Computed values

According to MS-PBEl, Pb4Cd2TeSSe4 (space group C2) has a mean atomic volume of 28 A^3/atom.
According to r2SCAN, Al$_2$In$_2$PAs$_3$ (space group P3m1, No. 156) has a mean atomic volume of 25 A^3/atom.
According to PET-OMAD-S (machine-learned potential), AlAuSc (space group P$\bar{6}$2c, No. 190) has a mean atomic volume of 18 A^3/atom.
According to PBEsol, GaHg$_2$CsSe$_4$ (space group I222, No. 23) has a mean atomic volume of 31 A^3/atom.
According to PET-OMat-S (machine-learned potential), Ni$_3$RuY$_4$ (space group P4/mmm, No. 123) has a mean atomic volume of 19 A^3/atom.
At the r2SCAN level, Hf4Zr8Ag3Au (space group I4/mmm) shows a mean atomic volume of 21 A^3/atom.
According to PBEsol, W$_2$Ni$_5$Fe (space group I4/mmm, No. 139) has a mean atomic volume of 12 A^3/atom.
According to r2SCAN, MoNbTi (space group P3m1, No. 156) has a mean atomic volume of 17 A^3/atom.
According to r2SCAN, Sr$_6$SiGeO$_2$ (space group Pmn2$_1$, No. 31) has a mean atomic volume of 26 A^3/atom.
At the rVV10 level, WNbSSe$_3$ (space group Pmn2$_1$, No. 31) shows a mean atomic volume of 21 A^3/atom.
At the HSE06 level, chalcopyrite silver indium selenide shows a mean atomic volume of 28 A^3/atom. Measurements on it find a volume of 27.27 Å³/atom (diffraction).
At the PBEsol level, Zr$_2$Sr$_2$Sb$_2$OF$_2$ (space group I4/mmm, No. 139) shows a mean atomic volume of 21 A^3/atom.
At the r2SCAN level, Mg$_2$ZnNb$_3$ (space group P4/mmm, No. 123) shows a mean atomic volume of 18 A^3/atom.
At the PBEsol level, Na$_6$Rb$_3$SbAs$_2$O$_{12}$ (space group I222, No. 23) shows a mean atomic volume of 16 A^3/atom.
At the r2SCAN level, Mg$_4$Sb$_2$N (space group I4/mmm, No. 139) shows a mean atomic volume of 19 A^3/atom.
At the PET-OMAD-S (machine-learned potential) level, Cu3KRb2AsP (space group R3m, #160) shows a mean atomic volume of 25 A^3/atom.
At the PET-OMAD-S (machine-learned potential) level, NbRh3 (space group Pm-3m) shows a mean atomic volume of 14 A^3/atom. In experiments on it, the volume is 14.34 Å³/atom (diffraction).
According to PBEsol, Al$_2$HgInNb$_8$C$_4$ (space group Imm2, No. 44) has a mean atomic volume of 15 A^3/atom.
At the HSE06 level, InAlHf$_6$P$_2$ (space group Amm2, No. 38) shows a mean atomic volume of 20 A^3/atom.
At the PET-MAD-S 1.6 (machine-learned potential) level, NaLiNb2Se4 (space group P-3m1) shows a mean atomic volume of 19 A^3/atom.
According to r2SCAN-L, PtTbSb (space group F$\bar{4}$3m, No. 216) has a mean atomic volume of 24 A^3/atom.
According to r2SCAN, Ni$_3$Rh (space group P6$_3$/mmc, No. 194) has a mean atomic volume of 12 A^3/atom.
According to PBEsol, Cd4MnS4Se (space group I-4) has a mean atomic volume of 24 A^3/atom.
At the BEEF-vdW level, TlO$_3$Br (space group R3m, No. 160) shows a mean atomic volume of 21 A^3/atom.
At the PET-MAD-S 1.6 (machine-learned potential) level, K4IBrCl2F4 (space group Amm2) shows a mean atomic volume of 24 A^3/atom.
At the PBEsol level, ZnTi$_2$Zr$_3$ (space group P4/mmm, No. 123) shows a mean atomic volume of 19 A^3/atom.
At the r2SCAN level, ordered RhAl$_{1.5}$In$_{1.5}$ (space group Pmc2$_1$, No. 26) shows a mean atomic volume of 18 A^3/atom.
At the PBEsol level, Zr$_8$N$_2$O$_3$ (space group C2/m, No. 12) shows a mean atomic volume of 14 A^3/atom.
At the MACE-MPA-0+D3(BJ) (machine-learned potential) level, AgPdO$_2$ (space group P2/m, No. 10) shows a mean atomic volume of 13 A^3/atom.
According to PET-OMat-S (machine-learned potential), Pd$_5$Pt$_4$Ge$_4$ (space group I4/m, No. 87) has a mean atomic volume of 16 A^3/atom.
According to r2SCAN, Al$_3$Sc$_2$SiGe (space group Cm, No. 8) has a mean atomic volume of 17 A^3/atom.
At the PBEsol level, SrCaZn2Cl8 (space group I-4) shows a mean atomic volume of 24 A^3/atom.